With r2SCAN meta-GGA, we obtain for LuY4 in I4/m a volume of 32 Å³ per atom. Calculations on gallium aluminum antimonide (GaAl$_{2}$Sb$_{3}$) in No. 119 (pressure: 1.5 GPa) with HSE06 hybrid DFT yield a volume of 28 Å³ per atom. Calculations on Ag2Si in R-3m with r2SCAN meta-GGA yield a volume of 17 Å³ per atom. With r2SCAN meta-GGA, we obtain for BaAu2GaGe in I-4m2 (-2.25% biaxial strain in the (110) plane) a volume of 23 Å³ per atom. Calculations on BCCo$_{2}$Pt$_{2}$Y$_{4}$ in No. 139 with DFT (PBEsol) yield a volume of 17 Å³ per atom. Calculations on TiIrCdAl in F-43m with DFT (PBEsol) yield a volume of 16 Å³ per atom. Experiment gives AlAs (F-43m) a volume of 22.67 Å³/atom (diffraction). With DFT-LDA, we obtain for rock-salt AlAs in Fm-3m a volume of 18 Å³ per atom. With MACE-MPA-0 (machine-learned potential), we obtain for the Co-Zn-Sn-Pb compound Co$_{6}$Zn$_{3}$Sn$_{2}$Pb in No. 71 a volume of 14 Å³ per atom. With DFT (PBEsol), we obtain for KLiZrF6 in P312 a volume of 16 Å³ per atom. Calculations on Nb2HfC3 in Immm with PET-MAD-S 1.6 (machine-learned potential) yield a volume of 12 Å³ per atom. With MS-B86bl, we obtain for the Ag-Pt compound AgPt in No. 129 (periodic 4/4 multilayer) a volume of 16 Å³ per atom. With LDA+U, we obtain for CrSe$_{4}$Te$_{2}$W$_{2}$ in No. 156 (remark: not the ground state; doubtful) a volume of 21 Å³ per atom. In experiments on ZrSi (Cmcm), the volume is 17.49 Å³/atom (diffraction). Calculations on ZrSi in P21/m with DFT (PBEsol) (remark: doubtful: it relaxed to a cell whose proportions differ from the given one's by over 8%) yield a volume of 17 Å³ per atom. Calculations on Al$_{4}$AsBi$_{2}$Sb in No. 10 (pressure: 0.5 GPa) with PET-MAD-S 1.6 (machine-learned potential) yield a volume of 23 Å³ per atom. In the lab, Ta3Au (Pm-3n) shows a volume of 17.78 Å³/atom (diffraction). Calculations on the Ta-Au compound Ta$_{3}$Au in No. 123 with PET-OMAD-S (machine-learned potential) yield a volume of 17 Å³ per atom. With BLYP, we obtain for cadmium zinc telluride (CdZn$_{3}$Te$_{4}$) in No. 215 a volume of 33 Å³ per atom. With r2SCAN+SOC, we obtain for LaYPt2 in Amm2 a volume of 24 Å³ per atom. Calculations on strontium nickel silicide (SrNi$_{2}$Si$_{2}$) in No. 139 (-3.6% (001) biaxial strain) with HSE12s yield a volume of 17 Å³ per atom. With r2SCAN meta-GGA, we obtain for Ag$_{2}$Ba$_{2}$F$_{2}$SeTe in No. 99 (+3% (100) biaxial strain) a volume of 25 Å³ per atom. With SG4, we obtain for the Ti-Mo-Rh compound Ti$_{3}$MoRh$_{2}$ in No. 123 a volume of 15 Å³ per atom. Calculations on Sc2Y in I4/mmm with r2SCAN meta-GGA yield a volume of 28 Å³ per atom. Calculations on Al4CN2O in I-42m with mBEEF yield a volume of 11 Å³ per atom. Experimentally, unstrained CSi (R3m) has a volume of 10.34 Å³/atom (diffraction). With Tersoff (force field), we obtain for 4H-CSi in No. 186 (-0.5% (10$\bar{1}$0) biaxial strain) a volume of 10 Å³ per atom. Calculations on Ca$_{3}$Se$_{2}$Te in No. 164 (pressure: 1 GPa) with HSE06 hybrid DFT yield a volume of 28 Å³ per atom. Calculations on As$_{2}$GaIn$_{2}$P in No. 44 with optB88-vdW yield a volume of 27 Å³ per atom. In experiments on unstrained NbTe2 (C2/m), the volume is 26.20 Å³/atom (diffraction). With HSE06+D3(BJ), we obtain for 1T-NbTe$_{2}$ in No. 164 (-0.5% uniaxial strain parallel to [1$\bar{1}$00]) a volume of 24 Å³ per atom. With HSE06 hybrid DFT, we obtain for CdCu$_{2}$PbSe$_{2}$Te$_{2}$ in No. 42 (pressure: 2 GPa) a volume of 27 Å³ per atom. With r2SCAN meta-GGA, we obtain for S$_{2}$SeZn$_{3}$ in No. 119 (-1.5% (100) biaxial strain) a volume of 20 Å³ per atom. Calculations on CsCu2Cl2I in P21/m with r2SCAN+SOC yield a volume of 29 Å³ per atom. With OFR2, we obtain for Ti2N2O in Cmc21 a volume of 16 Å³ per atom. Calculations on Ti4Mg3 in P6/mmm with rMS-RPBEl yield a volume of 19 Å³ per atom. When unstrained Ga2O3 (C2/m) is measured, the volume is 10.44 Å³/atom (273 K, diffraction). With DFT (PBEsol), we obtain for α-Ga$_{2}$O$_{3}$ (+1% (10$\bar{1}$0) biaxial strain) a volume of 10 Å³ per atom.